DFT results

## Cs3B2V3O12 in P-62m
PBE+U results
magnetic moment: 0.0 μB/atom

## monoclinic N5Sc4Y in C2/m, (010) biaxial strain, ε = -4.5%
optB88-vdW results
calculated band gap: 0.0 eV

## monoclinic Cd3PbSe4 in Cm, (100) biaxial strain, ε = -1.2%
PET-OMat-S+D3(BJ) (machine-learned potential) results
volume: 28 Å³/atom

## w-BN in P63mc, +1.5% uniaxial strain along [0001]
GGA-PBEsol results
static dielectric constant: 7
expt.: unstrained BN (hexagonal, P63/mmc): static permittivity 4.15 (ceramic, 298 K, hot-pressed, field parallel to pressing direction, 100 Hz to 100 MHz)

## orthorhombic Cl3Cs2I3Pb2 in Pmm2, under 0.5 GPa pressure
GGA-PBEsol results
hole mass (harmonic mean over directions): 0.241 m_e

## tetragonal MoO6W in P4mm
r²SCAN results
volume: 14 Å³/atom

## wurtzite AlN in P63mc, +0.8% biaxial strain in the (11-20) plane
GGA-PBEsol results
lattice constant a: 3.129 Å
lattice constant c: 5.024 Å
density: 3.218 g/cm³
mean distance to the nearest neighbour: 1.896 Å
shortest distance from Al to its first shell of neighbours: 1.896 Å
longest distance from Al to its first shell of neighbours: 1.913 Å
expt.: unstrained AlN (wurtzite, P63mc): a = 3.111, c = 4.978 Å (298 K), density 3.26 g/cm³ (300 K)

## orthorhombic CoHf2Pd3Si4 in C222
LDA results
remark: doubtful: it includes the strain energy of another functional's geometry
formation energy: -0.7 eV/atom

## WMo3Se8 in P-6m2, +1.5% biaxial strain in the (0001) plane
GFN1-xTB (tight binding) results
remark: doubtful: it relaxed to a cell whose proportions differ from the given one's by over 8%
calculated smallest direct gap: 1.027 eV

## β-BMo, under 2.5 GPa pressure
r²SCAN results
longest distance from B to its first shell of neighbours: 1.842 Å
change in volume: -0.763 %

## beta-N2SZr2
GGA-PBE results
bulk modulus: 161 GPa

## tetragonal ClFLi2 in P4/mmm, [100] axis strained uniaxially by +3%
PBE+D3(BJ) results
volume: 13 Å³/atom

## BaScFe2O5 in P4/nmm
r²SCAN results
magnetic moment: 0.0 μB/atom

## AlGa3O6 in Cm
GGA-PBE results
shortest distance from Ga to its first shell of neighbours: 1.855 Å
longest distance from Ga to its first shell of neighbours: 2.098 Å

## trigonal IPb2Sb in P3m1
GGA-PBE results
elastic constant C11: 33.27 GPa
elastic constant C12: 14.63 GPa
elastic constant C13: 14.03 GPa
elastic constant C33: 23.26 GPa
elastic constant C44: -1.90 GPa

## L12 Pd3Sc, lattice fixed to that of LuPd3
GGA-PBEsol results
mean distance to the nearest neighbour: 2.845 Å
mean distance from the Sc site to its 12 nearest neighbours: 2.845 Å

## cubic PtSbY in F-43m
r²SCAN results
volume: 24 Å³/atom
expt.: volume 23.05 Å³/atom (diffraction)

## tetragonal Co2SnZn in P4/mmm, (100)-layered antiferromagnetic order
GGA-PBEsol results
magnetic moment: 0.0 μB/atom

## orthorhombic Ca3Ga8 in Immm
r²SCAN results
calculated band gap: 0.0 eV

## orthorhombic AlInMgO4 in Imma
GGA-PBEsol results
formation energy: -2.5 eV/atom

## trigonal C6Si5Sn in P31m
GFN1-xTB (tight binding) results
transverse speed of sound in a polycrystal: 5.461 km/s
elastic Debye temperature: 797.5 K

## orthorhombic Si11Sn in C222
PET-OMat-S (machine-learned potential) results
bulk modulus: 90 GPa

## alpha-FeSi2
GGA-PBEsol results
density of states within about 0.2 eV of the Fermi level: 0.379 states/eV per atom
mean Fermi velocity: 2.325 10⁵ m/s

## monoclinic B4GaP5 in Cm
GGA-PBE results
volume: 13 Å³/atom

## cooperite (PtS)
LDA results
volume: 18 Å³/atom
expt.: volume 18.36 Å³/atom (diffraction)

## delafossite CuN2Ta
GGA-PBE results
hole mass (harmonic mean over directions): 0.340 m_e

## Cu3Au-type Ni3Pt
r²SCAN+rVV10 results
density of states at the Fermi level: 1.322 states/eV per atom
mean Fermi velocity: 2.504 10⁵ m/s
spin polarisation near the Fermi level: -78.98 %
largest spin moment on one atom: 0.822 μB

## ZrSi5N8 in R-3m
GGA-PBE results
hole mass (harmonic mean over directions): 0.634 m_e

## Ba2InVO6 in P4/mmm
r²SCAN results
volume: 14 Å³/atom

## tetragonal Ag2PbS4Zn in I-42m
r²SCAN results
formation energy: -0.4 eV/atom

## vacancy-ordered double perovskite Br6Cs2Pt in Fm-3m
r²SCAN results
calculated smallest direct gap: 1.603 eV
expt.: optical gap 1.88 eV (powder)

## tetragonal O5TiW in I4mm, under 5 GPa pressure
PET-OMat-S (machine-learned potential) results
volume: 17 Å³/atom